DFT results

When Pb (Fm-3m) is measured, the volume is 30.32 Å³/atom (diffraction). With r2SCAN, we obtain for face-centered cubic lead a volume of 30.9 Å³/atom.